Simulation summary

| formula | symmetry | system | method | remark | atomic volume [Å3/atom] | expt. |
|---|---|---|---|---|---|---|
| monoclinic Ba2LaNbO6 (barium lanthanum niobium oxide) | C2/m | uniaxially strained by +1% along [100] | GGA-PBEsol | - | 15.9 | unstrained Ba2LaNbO6 (C2/m): volume = 16.10 Å³/atom (diffraction) |
| orthorhombic selenium(IV) oxide | Ama2 | - | SevenNet-l3i5 (machine-learned potential) | doubtful: it relaxed to a cell whose proportions differ from the given one's by over 8% | 16.9 | SeO2 (P42/mbc): volume = 14.75 Å³/atom (286 K, diffraction) |
| cubic Cd-In compound Cd3In | Pm-3m | - | HSEsol | - | 22.0 | - |
| hexagonal Hf-Nb-Al compound Hf2Nb2Al3 | P6/mmm | - | HISS | - | 17.8 | - |
| monoclinic Cu-Au-Ag compound CuAuAg4 | C2/m | - | HSE | - | 16.8 | - |
| hexagonal Ca-Ga compound CaGa2 | P63/mmc | - | HSE | - | 21.3 | - |
| tetragonal Pd-Cu compound Pd4Cu | I4/mmm | - | AM05 | - | 13.8 | - |
| cubic Cs2NaAlBr6 (cesium sodium aluminum bromide) | Fm-3m | - | HSE | - | 33.1 | - |
| monoclinic Li2LaRhO4 (lithium lanthanum rhodium oxide) | P2/m | - | optB88-vdW | - | 11.9 | - |
| tetragonal Zn-La-Pt compound ZnLaPt | P4/nmm | - | r2SCAN+SOC | - | 21.9 | - |
| hexagonal AlNiP (aluminum nickel phosphide) | P-6m2 | - | r²SCAN | - | 13.4 | - |
| Rb2CsNbO4 | I-42m | - | SevenNet-0 (machine-learned potential) | - | 25.7 | - |